Simulation summary

| Formula | Symmetry | Case | Functional | Remark | Result | expt. |
|---|---|---|---|---|---|---|
| GeC | R-3m, rhombohedral | biaxial ε∥ = +2.4%, (0001) plane | GGA-PBEsol | - | lattice constant a 3.298 Å; lattice constant c 16.31 Å; density 5.490 g/cm³; mean distance to the nearest neighbour 1.798 Å; shortest distance from Ge to its first shell of neighbours 2.032 Å; longest distance from Ge to its first shell of neighbours 2.032 Å | - |
| sodium thallium oxide (NaTlO2) | R-3m, rhombohedral | - | GGA-PBEsol | - | lattice constant a 3.368 Å; lattice constant c 16.48 Å; density 7.983 g/cm³; mean distance to the nearest neighbour 2.344 Å | a = 3.35, c = 16.5 Å (powder, diffraction) |
| potassium palladium fluoride (K2PdF4) | P4/mmm, tetragonal | - | r²SCAN | doubtful | lattice constant a 6.082 Å | - |
| LaZn intermetallic | Pm-3m, cubic | - | GGA-PBEsol | - | lattice constant a 3.688 Å; density 6.763 g/cm³; mean distance to the nearest neighbour 3.194 Å; shortest distance from La to its first shell of neighbours 3.194 Å; longest distance from La to its first shell of neighbours 3.194 Å | a = 3.75 Å (B2 (CsCl type)) |
| PbTiO3 | P4mm | +1.5% biaxial strain in the (001) plane | GGA-PBEsol | - | lattice constant a 3.929 Å; lattice constant c 4.042 Å; density 8.063 g/cm³; mean distance to the nearest neighbour 2.014 Å; shortest distance from Ti to its first shell of neighbours 1.784 Å; longest distance from Ti to its first shell of neighbours 1.983 Å | unstrained PbTiO3 (P4mm): density = 7.94 g/cm³; unstrained PbTiO3 (tetragonal perovskite, P4mm): a = 3.902, c = 4.143 Å |
| gallium aluminum antimonide (Ga2AlSb3) | Imm2, orthorhombic | - | GGA-PBEsol | - | lattice constant a 4.342 Å; lattice constant b 13.01 Å; lattice constant c 6.122 Å; density 5.106 g/cm³; mean distance to the nearest neighbour 2.650 Å | - |
| In2PAs | P-4m2 | - | GGA-PBEsol | - | lattice constant a 4.228 Å; lattice constant c 5.977 Å; density 5.214 g/cm³; mean distance to the nearest neighbour 2.575 Å | - |
| calcium zinc nitride (Ca2ZnN2) | I4/mmm, tetragonal | - | GGA-PBEsol | - | lattice constant a 3.550 Å; lattice constant c 12.46 Å; density 3.670 g/cm³; mean distance to the nearest neighbour 2.044 Å; shortest distance from Zn to its first shell of neighbours 1.824 Å; longest distance from Zn to its first shell of neighbours 1.824 Å | a = 3.583, c = 12.658 Å (powder X-ray diffraction) |
| magnesium zinc oxide (MgZn2O3) | I4/mmm, tetragonal | -0.75% [001] uniaxial strain | GGA-PBEsol | - | lattice constant a 3.017 Å; lattice constant c 12.63 Å; density 5.867 g/cm³; mean distance to the nearest neighbour 2.102 Å; shortest distance from O to its first shell of neighbours 2.094 Å; longest distance from O to its first shell of neighbours 2.133 Å | - |
| Al3NP2 | P3m1, trigonal | biaxial ε∥ = +1.6%, (11-20) plane | r²SCAN | - | lattice constant a 3.643 Å; lattice constant c 9.102 Å; density 2.526 g/cm³; mean distance to the nearest neighbour 2.134 Å; shortest distance from N to its first shell of neighbours 1.906 Å; longest distance from N to its first shell of neighbours 2.246 Å | - |
| zincblende ZnS | - | - | GGA-PBEsol | - | lattice constant a 5.351 Å; density 4.225 g/cm³; mean distance to the nearest neighbour 2.317 Å; shortest distance from S to its first shell of neighbours 2.317 Å; longest distance from S to its first shell of neighbours 2.317 Å | a = 5.43 Å (zinc blende), density = 4.09 g/cm³ (α, cubic, 293 K) |
| Al3P2Sb | I-4m2, tetragonal | - | GGA-PBEsol | - | lattice constant a 4.034 Å; lattice constant c 17.05 Å; density 3.169 g/cm³; mean distance to the nearest neighbour 2.436 Å; shortest distance from Sb to its first shell of neighbours 2.605 Å; longest distance from Sb to its first shell of neighbours 2.605 Å | - |
| potassium gold oxide (K3AuO) | Pm-3m, cubic | - | r²SCAN | - | lattice constant a 5.229 Å; density 3.837 g/cm³; mean distance to the nearest neighbour 2.831 Å; shortest distance from K to its first shell of neighbours 2.614 Å; longest distance from K to its first shell of neighbours 2.614 Å | a = 5.24 Å (diffraction) |
| A15 Nb3Sb | - | - | r²SCAN | - | lattice constant a 5.281 Å; density 9.033 g/cm³; mean distance to the nearest neighbour 2.718 Å | a = 5.262 Å (A15), density = 9.126 g/cm³ (β-W) |
| ZrWC | P3m1 | - | GGA-PBEsol | - | lattice constant a 3.115 Å; lattice constant c 5.039 Å; density 11.26 g/cm³; mean distance to the nearest neighbour 2.178 Å | - |
| barium silicide (BaSi) | Cmcm, orthorhombic | - | GGA-PBEsol | - | lattice constant a 4.938 Å; lattice constant b 11.94 Å; lattice constant c 4.074 Å; density 4.573 g/cm³; mean distance to the nearest neighbour 2.907 Å | a = 5.028, b = 11.929, c = 4.131 Å (diffraction, on the paper's own axes), density = 4.433 g/cm³ (X-ray) |
| GaAlSb2 | P-4m2 | +0.75% biaxial strain in the (001) plane | GGA-PBEsol | - | lattice constant a 4.379 Å; lattice constant c 6.089 Å; density 4.840 g/cm³; mean distance to the nearest neighbour 2.664 Å; shortest distance from Ga to its first shell of neighbours 2.661 Å; longest distance from Ga to its first shell of neighbours 2.661 Å | - |
| NiAs-type VP | P63/mmc, hexagonal | - | GGA-PBEsol | - | lattice constant a 3.083 Å; lattice constant c 6.251 Å; density 5.286 g/cm³; mean distance to the nearest neighbour 2.369 Å | a = 3.18, c = 6.22 Å (powder X-ray diffraction), density = 5 g/cm³ (X-ray) |
| Pt | Fm-3m, cubic | - | GGA-PBEsol | - | lattice constant a 3.916 Å; density 21.58 g/cm³; mean distance to the nearest neighbour 2.769 Å; mean distance from Pt to its 12 nearest neighbours 2.769 Å | a = 3.924 Å (fcc), density = 21.5 g/cm³ (fc cubic, 293 K) |
| In3P2Sb | Imm2, orthorhombic | - | GGA-PBEsol | - | lattice constant a 4.301 Å; lattice constant b 12.91 Å; lattice constant c 6.084 Å; density 5.190 g/cm³; mean distance to the nearest neighbour 2.588 Å | - |
| sphalerite ZnTe | - | pressure: 1.5 GPa | GGA-PBEsol | - | lattice constant a 6.012 Å; density 5.898 g/cm³; mean distance to the nearest neighbour 2.603 Å; shortest distance from Zn to its first shell of neighbours 2.603 Å; longest distance from Zn to its first shell of neighbours 2.603 Å; change in volume -2.568 % | ZnTe (zincblende, F-43m) at ambient pressure: a = 6.101 Å (298 K), density = 5.64 g/cm³ |
| tetragonal PtS | - | biaxial ε∥ = -1%, (001) plane | GGA-PBEsol | - | lattice constant a 3.435 Å; lattice constant c 6.120 Å; density 10.45 g/cm³; mean distance to the nearest neighbour 2.300 Å; shortest distance from Pt to its first shell of neighbours 2.300 Å; longest distance from Pt to its first shell of neighbours 2.300 Å | unstrained PtS (cooperite, P42/mmc): a = 3.47, c = 6.11 Å (298 K, X-ray diffraction); unstrained PtS (cooperite, tetragonal, P42/mmc): density = 10.04 g/cm³ |
| zinc-blende ZnSe | F-43m | - | GGA-PBEsol | - | lattice constant a 5.630 Å; density 5.373 g/cm³; mean distance to the nearest neighbour 2.438 Å | a = 5.667 Å (cubic), density = 5.262 g/cm³ (cubic, single crystal, 298 K) |
| Hf2Ga intermetallic | I4/mcm, tetragonal | - | GGA-PBEsol | - | lattice constant a 6.604 Å; lattice constant c 5.244 Å; density 12.39 g/cm³; mean distance to the nearest neighbour 2.756 Å | a = 6.686, c = 5.295 Å (Al2Cu type) |